When Ti₂ZrCaO₇ (P1̄) is calculated with HSE06, the formation energy is -3.4 eV/atom. When Ti2ZrCaO7 (zirconolite, C2/c) is measured, the formation enthalpy is -3713.8 kJ/mol, or -3.4992 eV/atom (298.15 K, oxide melt solution calorimetry). We ran Boltzmann equation in r²SCAN, with W's mass set to 96 on Zn3WN4 (Pmn21) (temperature: 300, mass of: W, mass: 96.0) and found that its mean lattice thermal conductivity at 300 K by the Boltzmann equation in r2SCAN, with one element's mass changed is 31.57 W/(m K), its lattice thermal conductivity in its best direction at 300 K by the Boltzmann equation in r2SCAN, with one element's mass changed is 35.37 W/(m K), its lattice thermal conductivity in its worst direction at 300 K by the Boltzmann equation in r2SCAN, with one element's mass changed is 28.79 W/(m K), its ratio of the best direction's lattice thermal conductivity to the worst's at 300 K by the Boltzmann equation in r2SCAN, with one element's mass changed is 1.23, its mean lattice thermal conductivity with one isotope of each element at 300 K by the Boltzmann equation in r2SCAN, with one element's mass changed is 33.26 W/(m K) and its mean width of the phonons, as a share of their frequency, at 300 K by the Boltzmann equation in r2SCAN, with one element's mass changed is 1.19 %. When PdSr₄O₆ (R3̄c) is calculated with Boltzmann equation in r²SCAN, the share of the lattice thermal conductivity that is tunnelling between modes at 300 K by the Boltzmann equation in r2SCAN is 10.39 %, the ratio of the lattice thermal conductivity in r2SCAN at 300 K in the best direction to that in the worst is 1.29, the lattice thermal conductivity in r2SCAN at 300 K in the worst direction is 3.45 W/(m K), the mean width of the phonons, as a share of their frequency, in r2SCAN at 300 K is 1.9 % and the mean lattice thermal conductivity at 300 K by the Boltzmann equation in r2SCAN is 3.79 W/(m K). We ran r²SCANh on Ti₄Sr₃RaO₁₂ (P4/mmm) and found that its magnetic moment is 0.0 μB/atom. When SnGe₂O₆ (C2/c) is calculated with strained cells' levels (r²SCAN, without spin-orbit coupling), the holes' deformation potential is 1.3 eV. When Co₃Nb₂Si (P6₃/mmc) is calculated with r²SCAN, for the best-conducting or the mean polarisation (remark: above a zero of ε1 at 1.48 eV that is too damped to count), the energy of the lowest plasmon for the best-conducting or the mean polarisation is 21.85 eV. We ran r²SCAN, with independent particles on HoB (Cmcm) and found that its film's extinction coefficient k at 365 nm is 1.57 and its film's refractive index n at 365 nm is 2.04. When dicesium pentasulfide (Cs₂S₅) (P2₁2₁2₁) is calculated with DD-RSH-CAM with spin-orbit coupling, the theoretical excess of the least direct gap over the band gap by DD-RSH-CAM is 0.00 eV. We ran r²SCAN, from the optical spectrum on Al₂Ir₃Ti (P4/mmm) and found that its plasma energy of the free electrons is 5.53 eV. We ran r2SCAN on orthorhombic germanium monosulfide and found that its electronic permittivity by r2SCAN is 10.31. Experimentally, GeS (Pnma) has an electronic permittivity of 14.8 (along c). When Ca2Zn2Si3 (Cmcm) is calculated with r2SCAN, the theoretical band gap is 0.0 eV. We ran perturbation theory (r²SCAN) on monoclinic zirconia (P2₁/c) and found that its electronic permittivity, as AMSET was given it is 4.9.